Ho7Au2Te2 (C2/m): calculated and measured properties

Volume
- calculated, DFT (r2SCAN): 27.2 Å³/atom
- lab: 26.95 Å³/atom (273 K, diffraction)